DFT results

[PET-OMat-S (machine-learned potential)] Sc3PS2 [Immm, #71]: formation energy = -1.8 eV atom⁻¹
[PET-OMAD-S (machine-learned potential)] HfGaSn2 [I4/mmm, #139]: formation energy = -0.2 eV atom⁻¹
[PET-OMat-S (machine-learned potential)] TaMoCr2C2 [Pm, #6]: formation energy = -0.2 eV atom⁻¹
[DFT (LDA)] In4HgSeTe2 [P2/m] (remark: doubtful: it includes the strain energy of another functional's geometry): formation energy = -0.3 eV atom⁻¹
[DFT-PBEsol] HfZrW2Si2 [Fmm2, #42]: formation energy = -0.5 eV atom⁻¹
[r2SCAN+rVV10] SrCaMo2O8 [P-1, #2], 2:2 superlattice (remark: doubtful: it includes the strain energy of another functional's geometry): formation energy = -2.8 eV atom⁻¹
[DFT-PBEsol] FeNiAu2 [P4mm, #99]: formation energy = 0.1 eV atom⁻¹
[PET-MAD-S 1.6 (machine-learned potential)] InAl2NP2 [P3m1, #156]: formation energy = -0.6 eV atom⁻¹
[MACE-MPA-0 (machine-learned potential)] Zr2Co [I4/mmm, #139]: formation energy = -0.2 eV atom⁻¹ [expt.: Zr2Co (I4/mcm): formation enthalpy = -79.3 kJ/mol (by direct synthesis calorimetry)]
[DFT-PBEsol] NiAuSn4 [P4/mmm]: formation energy = -0.2 eV atom⁻¹
[DFT-PBEsol] V2Ru3Ge2 [R3m, #160]: formation energy = -0.3 eV atom⁻¹
[MS-B86bl] Ti2C [P-3m1, #164] (remark: doubtful: it includes the strain energy of another functional's geometry): formation energy = -0.6 eV atom⁻¹
[PET-OMAD-S (machine-learned potential)] MgAgAs [P4/nmm, #129]: formation energy = -0.3 eV atom⁻¹
[MS2] ScAlO3 [Pm-3m] (remark: doubtful: it includes the strain energy of another functional's geometry): formation energy = -2.9 eV atom⁻¹
[PET-MAD-S 1.6 (machine-learned potential)] HfZrTiRuN4 [P2/m, #10], 1:1 superlattice: formation energy = -1.4 eV atom⁻¹
[MS0] LuHBr2 [P63/mmc, #194] (remark: doubtful: it includes the strain energy of another functional's geometry): formation energy = -1.6 eV atom⁻¹
[MACE-MPA-0 (machine-learned potential)] ZnCdGa2O5 [R3m, #160], 2:2 superlattice: formation energy = -1.6 eV atom⁻¹
[DFT (r2SCAN)] Ca2CdZnS4 [Pmm2, #25]: formation energy = -1.5 eV atom⁻¹
[hybrid DFT (HSE06)] CsRbCaMgSb2 [Pm], 2 + 2 superlattice: formation energy = -0.8 eV atom⁻¹
[DFT (LDA)] AlGaS2Te [Imm2], 1 + 1 superlattice: formation energy = -0.8 eV atom⁻¹
[DFT-PBEsol] CaHfSb2 [R-3m, #166]: formation energy = -0.7 eV atom⁻¹
[OFR2] Cu2Al3 [P-3m1] (remark: doubtful: it includes the strain energy of another functional's geometry): formation energy = -0.2 eV atom⁻¹
[hybrid DFT (HSE06)] Ag4PtAu [P-3m1, #164], 1:1 superlattice (remark: doubtful: it includes the strain energy of another functional's geometry): formation energy = 0.0 eV atom⁻¹
[OFR2] BaCaO4 [Cmme], 2 + 2 superlattice: formation energy = -2.0 eV atom⁻¹